DFT results

According to PBE+D3(BJ), BiInSb2Te6 (#8) has a volume of 31.7 Å³ per atom.
At the r2SCAN level, Be3Cd2Mg3S8 (#35) shows a volume of 19.9 Å³ per atom.
According to PBEsol, titanium monocarbide (TiC) (#194) has a volume of 11.8 Å³ per atom. Experimentally, TiC (Fm-3m) has a volume of 10.13 Å³/atom (diffraction).
According to r2SCAN, ordered PdGe0.5Si0.5 (#26) has a volume of 15.5 Å³ per atom.
At the PET-OMat-S (machine-learned potential) level, ordered Pt2Si0.25Ge0.75 (#139) shows a volume of 16.8 Å³ per atom.
At the PET-OMAD-S (machine-learned potential) level, ordered Sn0.5Ge0.25Si0.25 (#156) shows a volume of 27.5 Å³ per atom.
According to PBE, ordered TaAs0.5P0.5 (#44) has a volume of 16.8 Å³ per atom.
At the PBEsol level, AgCoCu2 (#156) shows a volume of 12.6 Å³ per atom.
According to PBEsol, ordered Sn0.25Si0.25Ge0.5 (#157) has a volume of 24.9 Å³ per atom.
At the PET-OMAD-S+D3(BJ) (machine-learned potential) level, CdAsSe3 (R-3) shows a volume of 23.3 Å³ per atom.
According to PBEsol, B2Be3O6 (#136) has a volume of 6.9 Å³ per atom.
According to PBE, ordered TiCoSb0.25As0.75 (#215) has a volume of 15.3 Å³ per atom.
According to PBEsol, AgAl3 (#12) has a volume of 16.2 Å³ per atom.
According to PET-OMat-S (machine-learned potential), ordered In0.4Ga0.6As (#5) has a volume of 26.0 Å³ per atom.
At the vdW-DF-C09 level, InGaTe5 (I-4) shows a volume of 32.2 Å³ per atom.
According to MACE-MPA-0+D3(BJ) (machine-learned potential), BiSbSe2Te (#160) has a volume of 29.1 Å³ per atom.